First-principles data

Compound  Symmetry  Case  Functional  Remark  Result  experiment
ScAlGa  Cmcm  -  HSE06  -  bulk modulus B_0 88 GPa  -
Cd4HgSTe4  R3m  -  PBEsol  without LO-TO splitting  highest optical phonon frequency at Γ 263 cm^-1  -
Ba2HfSe4  I4/mmm  +1.5% (001) biaxial strain  HSE06  -  theoretical band gap E_g 1.15 eV  -
Sr3Sc2O6  I4/mmm  -  r²SCAN  -  CBM effective mass 1.32 mₑ  -
Ti2Ni  I4/mmm  under biaxial strain of +2.4% in the (001) plane, other dimensions fixed  HSE06  -  density of electronic states g(E) within roughly 0.2 eV on either side of the Fermi level 0.533 states/eV per atom; average band velocity magnitude at E_F 4.852 10⁵ m/s; elastic strain energy 17.18 meV per atom; ⟨σ_∥⟩ (tension positive) 7.643 GPa  -
InAl2GaN2Sb2  Pm  -  PBEsol  -  atomic volume 19.5 Å³ per atom  -
CaCrF6  R-3  -  HSE06  doubtful  theoretical band gap E_g 3.23 eV  -
Hf3Te  Pm-3m  -  r²SCAN  -  formation enthalpy -0.16 eV/atom  -
tetragonal WO3  P4/ncc  +1.5% uniaxial strain along [110]  HSE06  -  atomic volume 13.9 Å³ per atom  unstrained WO3 (P4/ncc): volume = 13.74 Å³/atom (diffraction)
Sc2SbTe  P4/mmm  -  LDA  -  formation enthalpy -1.16 eV/atom  -
In2AgZn  P4mm  -  LDA  -  atomic volume 19.3 Å³ per atom  -
Al5P3Sb2  R3m  -1.5% (10-10) biaxial strain  r²SCAN  -  atomic volume 23.4 Å³ per atom  -
CsRbLi2Hg2Se4  Cmm2  -  PET-MAD-S 1.6 (machine-learned potential)  -  formation enthalpy -1.03 eV/atom  -
TiCu2Si  P4/mmm  -  OFR2  -  density of electronic states g(E) within roughly 0.2 eV on either side of the Fermi level 0.592 states/eV per atom; average band velocity magnitude at E_F 3.723 10⁵ m/s  -
Co3Al2Ge2  Immm  -  HSE06  -  formation enthalpy -0.17 eV/atom  -
ZnS  P3m1  under biaxial strain of +2.4% in the (0001) plane, other dimensions fixed  HSE06  -  theoretical direct gap E_g,dir 3.147 eV  unstrained ZnS (F-43m): band gap = 3.7 eV (295 K, optical transmission)
WAs2  C2/m  [010] axis strained uniaxially by +2%  r²SCAN  without LO-TO splitting  highest optical phonon frequency at Γ 288 cm^-1  -
HfAuIn  P4/nmm  -  PBEsol  -  theoretical band gap E_g 0.00 eV  -
In2GaAs2Sb  P3m1  [0001] axis strained uniaxially by -1.6%  r²SCAN  -  mean lateral strain ε_lat 0.394 %  -
LaGeN2F  Cmcm  under uniaxial strain of -2.4% in the [100] direction, other dimensions fixed  PET-OMat-S (machine-learned potential)  without LO-TO splitting  highest optical phonon frequency at Γ 927 cm^-1  -
CuAl2-type Ta2Ni  I4/mcm  -  PBEsol  -  atomic volume 15.2 Å³ per atom  volume = 15.69 Å³/atom (diffraction)
CdCuGe2P4  I-4  -  HLE17  -  theoretical band gap E_g 0.00 eV  -
γ-GaSe  R3m  +2% uniaxial strain along [1-100]  r²SCAN  -  theoretical direct gap E_g,dir 1.266 eV  unstrained GaSe (R3m): band gap = 2.0 eV
Au2Ni2AsP  P4mm  -  PET-OMat-S (machine-learned potential)  -  frequency of the lowest Γ-point optical mode (negative values denote imaginary frequencies) 28.37 cm^-1  -